r2SCAN+rVV10 run on ZrPdSe4 (P2/m, monoclinic), [001] axis strained uniaxially by +2.4% finished: density of states within about 0.2 eV of the Fermi level = 0.195 states/eV per atom
PBE+D3(BJ) run on Bi2Te3-type In2Te3 (R-3m) finished: elastic constant C33 = 55.80 GPa, elastic constant C44 = 13.48 GPa, Poisson's ratio (Hill average) = 0.325
GGA-PBEsol run on Fe3Pd (P-6m2, hexagonal) (remark: doubtful) finished: density of states within about 0.2 eV of the Fermi level = 1.300 states/eV per atom, mean Fermi velocity = 2.403 10⁵ m/s, spin polarisation near the Fermi level = 8.92 %, largest spin moment on one atom = 2.157 μB
PET-OMAD-S (machine-learned potential) run on NaLaTa2O6 (P4/mmm, tetragonal), ε_biax = -1% in the (110) plane finished: energy relative to the unstrained cell = 2.245 meV/atom, mean in-plane stress, positive in tension = -2.948 GPa
DFT-LDA run on BaPb (Cmcm, orthorhombic) (remark: doubtful) finished: mean Fermi velocity = 3.813 10⁵ m/s
SCAN run on LaPd3 (Pm-3m), on the lattice of ScPd3 finished: density of states within about 0.2 eV of the Fermi level = 0.189 states/eV per atom, mean Fermi velocity = 8.887 10⁵ m/s
WC run on ordered AlP0.75As0.25 (Amm2, orthorhombic) (remark: doubtful: it includes the strain energy of another functional's geometry) finished: formation energy = -0.55 eV/atom
GGA-PBEsol run on ZrSnS2Se2, 2D sheet finished: lattice constant a = 3.685 Å, lattice constant b = 6.544 Å, mean distance to the nearest neighbour = 2.606 Å, height between the outermost atoms = 3.234 Å, shortest distance from S to its first shell of neighbours = 2.550 Å, longest distance from S to its first shell of neighbours = 2.645 Å
DFT-LDA run on SrPbHf2O6 (I-42m) finished: computed smallest direct gap = 3.395 eV
GGA-PBEsol run on Sc3In2N5 (R-3m), +1% uniaxial strain along [0001] finished: hole mass (harmonic mean over directions) = 0.401 m_e, energy relative to the unstrained cell = 1.192 meV/atom, uniaxial stress, positive in tension = 3.470 GPa
DFT-LDA run on sodium bismuthate (R-3c, rhombohedral) finished: computed smallest direct gap = 0.514 eV
PET-OMAD-S+D3(BJ) (machine-learned potential) run on ordered In0.5Ga0.5Te (P-6m2, hexagonal), ε_biax = +1.6% in the (0001) plane finished: energy relative to the unstrained cell = 3.652 meV/atom, mean in-plane stress, positive in tension = 1.154 GPa
r²SCAN run on Mn2CrGaO5 (P6_3/mmc, hexagonal) finished: computed gap between filled and empty bands at the mesh's k-points, which can be wider than the band gap (0 if under 0.1 eV) = 0.00 eV
MACE-MPA-0 (machine-learned potential) run on Ru3Pt (Pm-3m, cubic) finished: bulk modulus = 322 GPa
DFT-LDA run on Ba2ZrTiO6 (P4/mmm), +1% uniaxial strain along [110] finished: computed band gap = 1.80 eV; vs measured: unstrained Ba2ZrTiO6 (alloy, Pm-3m): band gap 3.3 eV (diffuse reflectance)
rVV10 run on Ga2BiI (P3m1, trigonal) finished: formation energy = -0.16 eV/atom
GGA-PBE run on Sr2BiNbO6 (Pmm2) finished: mean electron effective mass = 1.81 m_e
DFT-LDA run on SbVSe4 (P-6m2, hexagonal), collinear AFM, moments changing sign from one (10-10) plane to the next finished: density of states within about 0.4 eV of the Fermi level = 0.689 states/eV per atom, largest spin moment on one atom = 0.000 μB, energy relative to the ferromagnetic start = 32.96 meV per V atom
GGA-PBE run on ordered ZnS0.5Se0.5 (P-4m2, tetragonal), [001] axis strained uniaxially by +1.2% finished: static dielectric constant = 10.2
PBE+U run on Ag4MnAuO5 (Cmcm, orthorhombic) finished: net magnetic moment = 0.00 μB/atom
RPBE run on CrC2 (P6/mmm), on the lattice of CrB2 finished: net magnetic moment = 0.68 μB/atom
r²SCAN run on NaCrSe2 (R-3m), +1% biaxial strain in the (0001) plane finished: strain normal to the (0001) plane = -0.695 %
GGA-PBEsol run on scheelite-type sodium pertechnetate finished: density = 3.723 g/cm³, mean distance to the nearest neighbour = 1.847 Å, lattice constant a = 5.328 Å, lattice constant c = 11.62 Å, mean distance from the Na site to its 8 nearest neighbours = 2.563 Å; vs measured: a = 5.342, c = 11.874 Å (neutron powder diffraction)
PET-OMAD-S (machine-learned potential) run on Ga2AlN3 (P3m1), P3m1 order with 33% unlike pairs finished: formation energy = -0.90 eV/atom
GGA-PBEsol run on NaMgBO3 (C2/c) finished: mean electron effective mass = 0.46 m_e
GGA-PBEsol run on potassium iron(II) fluoride (P4/mmm, tetragonal), under 1.5 GPa pressure finished: net magnetic moment = 0.00 μB/atom
CHGNet 0.3.0 (machine-learned potential) run on GaAlN2 (Cm), +2% biaxial strain in the (010) plane, other dimensions held finished: energy relative to the unstrained cell = 10.96 meV/atom, mean in-plane stress, positive in tension = 7.509 GPa
r²SCAN run on sodium thioantimonate (I-43m, cubic) finished: formation energy = -0.95 eV/atom
r²SCAN run on Si4C3Ge (Amm2, orthorhombic) finished: lattice constant a = 3.206 Å, lattice constant b = 6.661 Å, lattice constant c = 9.443 Å, density = 3.639 g/cm³, mean distance to the nearest neighbour = 1.957 Å, shortest distance from Ge to its first shell of neighbours = 2.215 Å
r2SCAN+rVV10 run on TaSTe (P-6m2, hexagonal), at the lattice parameters of ReSTe finished: density of states within about 0.2 eV of the Fermi level = 0.939 states/eV per atom
DFT-LDA run on indium monosulfide (P6_3mc, hexagonal) finished: mean electron effective mass = 0.11 m_e; vs measured: InS (orthorhombic, Pnnm): electron mass 0.4 m_e
DFT-LDA run on cubic silver oxide, ε_biax = -1.6% in the (001) plane (remark: without LO-TO splitting) finished: highest zone-center phonon frequency = 610 cm-1; vs measured: unstrained Ag2O (Pn-3m): highest zone-centre phonon 540 cm⁻¹ (powder, 300 K, far-infrared absorption)